Calculated properties

| Formula | Symmetry | System | measured | Method | Remark | Result |
|---|---|---|---|---|---|---|
| orthorhombic PtRuW2 | Pmmm, no. 47 | - | - | GGA-PBEsol | - | cell volume per atom 14.8 Å³ per atom |
| Cu3Au-type Pt3Mn | - | - | volume 14.80 Å³/atom (diffraction) | MACE-MPA-0 (machine-learned potential) | - | cell volume per atom 15.2 Å³ per atom |
| hexagonal PtLaGe | P63/mmc, no. 194 | - | - | MS1 | - | density of states N(E) averaged over approximately EF ± 0.2 eV 0.924 states/eV per atom |
| rhombohedral PbZn6S6Se | R3m, no. 160 | - | - | GGA-PBEsol | without LO-TO splitting | highest Γ-point phonon frequency 344 1/cm |
| Li3InAl2S6 | I-4 | on the lattice of Li3InAl2Se6 | - | MVS | - | calculated min. direct gap 3.854 eV |
| SrRu2GeP | I4mm | - | - | SCAN | - | cell volume per atom 18.2 Å³ per atom |
| CdMg2OTe2 | C222 | - | - | GGA-PBEsol | without LO-TO splitting | highest Γ-point phonon frequency 326 1/cm |
| trigonal YLaO3 | P-3m1, no. 164 | at 7.5 GPa | - | r²SCAN | - | unit-cell edge length a 3.759 Å; c lattice constant 11.61 Å; mass per unit volume 6.447 g/cm3; mean nearest-neighbour distance 2.317 Å; minimum distance from O to its nearest neighbors 2.229 Å; largest O–ligand distance in the first coordination shell 3.088 Å |
| orthorhombic GeS2 | Fdd2, no. 43 | -1.6% uniaxial strain along [010] | unstrained GeS2 (amorphous): optical gap 3.2 eV (298 K, approximate) | GGA-PBEsol | - | calculated VBM–CBM gap 2.30 eV |
| MgZn4SeTe4 | R3m | - | - | PET-MAD-S 1.6 (machine-learned potential) | - | cell volume per atom 28.3 Å³ per atom |
| hexagonal PdHfGe | P63mc, no. 186 | - | - | DFT-LDA | - | cell volume per atom 16.6 Å³ per atom |
| Cd3Zn2Se3STe | Cm | -1% uniaxial strain along [010] | - | GLLB-SC | - | calculated min. direct gap 0.971 eV |